{"compound": "cubic Mn3Ga", "space_group": "Fm-3m", "method": "DFT (r2SCAN)", "remark": "not the ground state; doubtful", "atomic volume [Å3/atom]": 14.5}
{"compound": "CuPt7", "space_group": "Fm-3m", "method": "AM05", "mean density of states in a window of roughly ±0.2 eV centred on E_F [states/eV per atom]": 1.163}
{"compound": "PtSe2", "system": "sheet, -1% biaxial strain in its plane", "method": "DFT (PBE)", "min. optical phonon freq. at Γ (imag. as negative) [cm-1]": 171.4}
{"compound": "hexagonal Na2CuNbO4", "space_group": "P-6m2", "method": "DFT (PBE)", "mean density of states in a window of roughly ±0.2 eV centred on E_F [states/eV per atom]": 0.216}
{"compound": "orthorhombic Fe3Co4Pt", "space_group": "Cmmm", "method": "DFT (PBEsol)", "E_form [eV atom⁻¹]": -0.02}
{"compound": "cubic Ti3AlN", "space_group": "Pm-3m", "system": "P = 3 GPa", "method": "PET-MAD-S 1.6 (machine-learned potential)", "atomic volume [Å3/atom]": 13.7}
{"compound": "orthorhombic Li3PS2Se2", "space_group": "Fmm2", "method": "DFT (PBE)", "E_form [eV atom⁻¹]": -0.83}
{"compound": "trigonal W2Mo2S7Se", "space_group": "P3m1", "system": "ε_biax = -1% in the (0001) plane", "method": "PBE+D3(BJ)", "atomic volume [Å3/atom]": 17.3}
{"compound": "tetragonal MnPtNi6", "space_group": "P4/mmm", "system": "P = 10 GPa", "method": "MACE-MPA-0 (machine-learned potential)", "atomic volume [Å3/atom]": 11.3}
{"compound": "monoclinic In2Hf2O7", "space_group": "C2/m", "method": "DFT (PBE)", "min. optical phonon freq. at Γ (imag. as negative) [cm-1]": 44.18}
{"compound": "rhombohedral LiSbF4", "space_group": "R-3m", "method": "DFT (PBE)", "C33 [GPa]": 50.83, "C44 [GPa]": 27.25, "ν_H": 0.372, "polycrystalline longitudinal sound velocity [km/s]": 4.067, "shear sound speed (polycrystalline) [km/s]": 1.836, "Debye temperature derived from elastic moduli [K]": 258.8}
{"compound": "orthorhombic Ag5CuGaSn", "space_group": "Pmm2", "method": "WC", "mean density of states in a window of roughly ±0.2 eV centred on E_F [states/eV per atom]": 0.272}
{"compound": "orthorhombic Zn3PBi", "space_group": "Pmm2", "system": "ε_biax = +2.4% in the (001) plane", "method": "DFT (PBEsol)", "remark": "doubtful", "total energy per atom referenced to zero strain [meV atom⁻¹]": 3.649}
{"compound": "CuCl2", "space_group": "P-3m1", "method": "r2SCAN+D3(BJ)", "remark": "doubtful: it includes the strain energy of another functional's geometry", "E_form [eV atom⁻¹]": -0.66, "measured": "CuCl2 (C2/m): formation enthalpy = -220.1 kJ/mol (298 K)"}
{"compound": "trigonal ordered AlP0.5As0.5", "space_group": "P3m1", "system": "ε_biax = -1% in the (0001) plane", "method": "PBE+D3(BJ)", "theoretical minimum vertical band gap [eV]": 2.156}
{"compound": "tetragonal LiMnVF6", "space_group": "P42nm", "system": "ε_biax = -1.5% in the (110) plane", "method": "PET-OMat-S (machine-learned potential)", "atomic volume [Å3/atom]": 12.0, "measured": "unstrained LiMnVF6 (P42nm): volume = 11.72 Å³/atom (293 K, diffraction)"}
{"compound": "Al2Cu", "space_group": "C2/m", "system": "-1% biaxial strain in the (001) plane", "method": "DFT (PBE)", "mean density of states in a window of roughly ±0.2 eV centred on E_F [states/eV per atom]": 0.298}
{"compound": "orthorhombic VNCl", "space_group": "Cmmm", "method": "hybrid DFT (HSE06)", "theoretical band gap [eV]": 0.00}
{"compound": "cristobalite-type BAsO4", "space_group": "I-4", "system": "ε_biax = +3% in the (110) plane", "method": "PET-MAD-S 1.6+D3(BJ) (machine-learned potential)", "atomic volume [Å3/atom]": 11.7, "measured": "unstrained BAsO4 (I-4): volume = 11.26 Å³/atom (diffraction)"}
{"compound": "WSe2", "system": "2D form", "method": "DFT (PBE)", "lattice parameter along the a axis [Å]": 3.322, "average nearest-neighbor distance [Å]": 2.550, "height difference Δz between the highest and lowest atoms [Å]": 3.361}
{"compound": "orthorhombic SrAl2HfO6", "space_group": "Imm2", "system": "+1.6% biaxial strain in (001), no Poisson relaxation", "method": "DFT (PBE)", "theoretical band gap [eV]": 4.10}
{"compound": "rhombohedral AgLi7O4", "space_group": "R-3m", "method": "MACE-MPA-0 (machine-learned potential)", "remark": "without LO-TO splitting", "maximum zone-center phonon frequency (no LO-TO splitting) [cm-1]": 796}
{"compound": "VTi2Si6", "space_group": "Fmmm", "system": "on the lattice of VW2Si6", "method": "DFT (PBE)", "average nearest-neighbor distance [Å]": 2.581, "mean bond length between the Ti site and its 10 nearest neighbours [Å]": 2.630}
{"compound": "ZnSnO3", "space_group": "Pnma", "method": "SevenNet-l3i5 (machine-learned potential)", "energy per atom referenced to the C2/m structure [meV atom⁻¹]": 24.84}
{"compound": "trigonal ScVCl6", "space_group": "P-31m", "method": "PBE+D3(BJ)", "net magnetic moment μ [μB per atom]": 0.25}
{"compound": "monoclinic GeC", "space_group": "Cm", "method": "DFT (PBEsol)", "atomic volume [Å3/atom]": 12.2}
{"compound": "trigonal SnGe3Si8", "space_group": "P3m1", "system": "uniaxial strain ε = -1% along [0001]", "method": "SevenNet-l3i5 (machine-learned potential)", "total energy per atom referenced to zero strain [meV atom⁻¹]": 0.794, "uniaxial tensile stress (negative in compression) [GPa]": -1.145}
{"compound": "orthorhombic NbSi2O6", "space_group": "C222", "method": "DFT (PBE)", "mean density of states in a window of roughly ±0.2 eV centred on E_F [states/eV per atom]": 0.299, "Voigt–Reuss–Hill shear modulus [GPa]": 22.85, "Hill Young's modulus E_H [GPa]": 62.97}
{"compound": "zinc-blende Sn0.5Ge0.5", "system": "P = 4.5 GPa", "method": "GFN1-xTB (tight binding)", "atomic volume [Å3/atom]": 26.6}
{"compound": "hexagonal Zr7Nb2", "space_group": "P-6m2", "method": "PET-MAD-S 1.6 (machine-learned potential)", "Voigt–Reuss–Hill shear modulus [GPa]": 39.33, "Hill Young's modulus E_H [GPa]": 104.0, "C11 [GPa]": 173.2, "C12 [GPa]": 83.27, "C13 [GPa]": 45.17, "C33 [GPa]": 183.2}
{"compound": "rhombohedral Mg2SbBr", "space_group": "R3m", "method": "DFT (LDA)", "remark": "without LO-TO splitting", "maximum zone-center phonon frequency (no LO-TO splitting) [cm-1]": 296}
{"compound": "monoclinic SnPbGeSi3N8", "space_group": "Pm", "system": "ε_biax = -2% in the (001) plane", "method": "DFT (PBE)", "remark": "doubtful", "orientationally averaged effective hole mass (harmonic average) [m_0]": 1.563}